Computed values

cubic intermetallic LiTiPdIn [F4̄3m], temperature: 300 by DFT-r2SCAN => lattice contribution to the thermal conductivity at 300 K, maximized over direction (Boltzmann equation, r2SCAN functional) 8.54 W/m-K, isotopically pure average lattice thermal conductivity at 300 K (r2SCAN, BTE) 8.75 W/m-K, r2SCAN BTE 4ph share of heat-carrying phonon scattering at T = 300 K 8.1 %, phonon mean-free-path at a normalised accumulated thermal conductivity of 0.5 at 300 K (Peierls–Boltzmann equation, r²SCAN) 69.5 nm, BTE-calculated LTC along the a axis at 300 K using r2SCAN 8.54 W/m-K, BTE-calculated b-direction phonon thermal conductivity κ_ph at 300 K in r2SCAN 8.54 W/m-K
tetragonal intermetallic ErScZr₂Ru₄ [P4/mmm] by DFT-r2SCAN => B_0 170 GPa
LiNbO3-type nickel(II) titanate by r2SCAN+U, with HSE06's ε∞ => static dielectric constant 21.7; vs expt.: NiTiO3 (R-3): static permittivity = 17.8 (ceramic, microwave frequency (GHz))
trigonal potassium uranium oxide K₂U₃O₉ [P3̄m1] by DFT-r2SCAN (remark: the magnetic order is undecided) => maximum local magnetic moment 0.91 μ_B, μ_0M_s 0.00 T, magnitude of the spin polarisation P at the Fermi energy 0.00 %, energy by which FM order is favored over the best competing order -6 meV per magnetic atom
tetragonal barium palladium antimonide BaPd₄Sb₄ [I4/m], (310)-oriented surface by DFT-r2SCAN => γ_surf 0.53 J/m2
tetragonal intermetallic Ti₄Ru₃ [I4/mmm] by DFT-r2SCAN => calculated density 7.98 g/cm³, energy relative to competing phases 2 meV/atom, E_coh 6.10 eV atom⁻¹, total density of states (TDOS) at E_F 0.49 per eV per atom
tetragonal Ir₂VLuSbAs [P4̄m2], temperature: 300 by DFT-r2SCAN => lattice thermal conductivity along [001] at 300 K obtained by solving the BTE with r2SCAN force constants 9.26 W/m-K
half-Heusler TaCoSn [F-43m], temperature: 300 by r2SCAN+rVV10 => lattice contribution to the thermal conductivity at 300 K, maximized over direction (Boltzmann equation, r2SCAN functional) 24.61 W/m-K, isotopically pure average lattice thermal conductivity at 300 K (r2SCAN, BTE) 25.16 W/m-K, r2SCAN BTE 4ph share of heat-carrying phonon scattering at T = 300 K 3.0 %, phonon mean-free-path at a normalised accumulated thermal conductivity of 0.5 at 300 K (Peierls–Boltzmann equation, r²SCAN) 56.1 nm, BTE-calculated LTC along the a axis at 300 K using r2SCAN 24.61 W/m-K, BTE-calculated b-direction phonon thermal conductivity κ_ph at 300 K in r2SCAN 24.61 W/m-K; vs expt.: thermal conductivity = 5.7 W/(m K) (300 K, less the electrons' part)
Ge4W3N9 [P-6m2] by DFT-r2SCAN => reflectance difference between polarizations at 555 nm 3 points
rhombohedral potassium bismuth telluride KBiTe₂ [R3̄m] by DFT-HSE06 => computed smallest direct gap 1.89 eV
monoclinic NbTa₂Ti₄Al₃O₂₀ [Cm] by Meep, on r2SCAN with the gap of HSE06 => polarization extinction ratio (PER) of the wire grid at 193 nm 48.8 dB, transmission of the wire grid at 193 nm 28 %
trigonal lithium copper manganese telluride LiCuMn₅Te₈ [P3m1] by DFT-r2SCAN (remark: the magnetic order is undecided) => magnetization M 1.40 μB/atom